We ran r²SCAN+rVV10 on rhombohedral NiAl₆ (R3̄) and found that its cell volume per atom is 14.7 Å³/atom.
When Sn2BiSbSe4S (Cm) is calculated with DFT (PBEsol), the cell volume per atom is 27.5 Å³/atom.
We ran DFT (PBEsol) on TiW2NbO8 (Cmm2) and found that its cell volume per atom is 11.0 Å³/atom.
We ran HSE06 hybrid DFT on monoclinic Li₃Ba₂NbN₄ (C2/c) and found that its cell volume per atom is 15.2 Å³/atom.
We ran r2SCAN meta-GGA on orthorhombic In₄S₂SeTe₃ (Imm2) and found that its cell volume per atom is 26.8 Å³/atom.
We ran HSE06 hybrid DFT on orthorhombic NbV₂W₉ (Immm) and found that its cell volume per atom is 15.5 Å³/atom.
We ran DFT (PBEsol) on tetragonal Fe₄CoPt₂Ni (P4mm) and found that its cell volume per atom is 12.2 Å³/atom.
We ran HSE06 hybrid DFT on trigonal CsKPH (P3m1) and found that its cell volume per atom is 33.1 Å³/atom.
We ran DFT-LDA on cubic Ag₃InTiSe₄ (P4̄3m) and found that its cell volume per atom is 26.1 Å³/atom.
When orthorhombic Sn₂Cd₆TeSSe₆ (Amm2) is calculated with r2SCAN meta-GGA, the cell volume per atom is 24.3 Å³/atom.
We ran DFT (PBEsol) on NbSeI (F-43m) and found that its cell volume per atom is 25.4 Å³/atom. As measured, it has a volume of 25.95 Å³/atom (diffraction).
When SrCa3S2Cl4 (Pm) is calculated with PET-OMat-S+D3(BJ) (machine-learned potential), the cell volume per atom is 26.2 Å³/atom.
When HgAlSCl (P3m1) is calculated with r2SCAN meta-GGA (remark: doubtful: it relaxed to a cell whose proportions differ from the given one's by over 8%), the cell volume per atom is 27.0 Å³/atom.
We ran r2SCAN meta-GGA on RuZn3 (I4/mmm) and found that its cell volume per atom is 13.4 Å³/atom. In the lab, RuZn3 (I4/mmm) shows a volume of 13.80 Å³/atom (293 K, diffraction).
When orthorhombic BaIr₂In₅ (Immm) is calculated with DFT (PBEsol), the cell volume per atom is 23.6 Å³/atom.
We ran DFT (PBEsol) on RuNi3Pt2 (Amm2) and found that its cell volume per atom is 12.7 Å³/atom.
We ran PET-MAD-S 1.6 (machine-learned potential) on orthorhombic UB₂C (Pmma) and found that its cell volume per atom is 10.8 Å³/atom.
We ran r2SCAN meta-GGA on orthorhombic Nb₅Ni (Cmmm) and found that its cell volume per atom is 16.8 Å³/atom. Measurements on Nb5Ni (Fd-3m) find a volume of 16.44 Å³/atom (diffraction).
We ran SevenNet-0+D3(BJ) (machine-learned potential) on ZnHfN2 (Fdd2) and found that its cell volume per atom is 13.7 Å³/atom.
When Ca2LaInSeS3 (Pm) is calculated with MS1, the cell volume per atom is 26.7 Å³/atom.
We ran DFT (PBEsol) on Pd4Co3NiGe4 (I-42m) and found that its cell volume per atom is 13.2 Å³/atom.
We ran DFT (PBEsol) on tetragonal BeCd₃Te₄ (I4̄2m) and found that its cell volume per atom is 30.7 Å³/atom.
We ran PET-OMAD-S (machine-learned potential) on monoclinic B₈P₂As₂BiSb₃ (Pm) and found that its cell volume per atom is 15.4 Å³/atom.
We ran DFT (PBEsol) on triclinic Hf₅Nb₄C₆ (P1) and found that its cell volume per atom is 13.6 Å³/atom.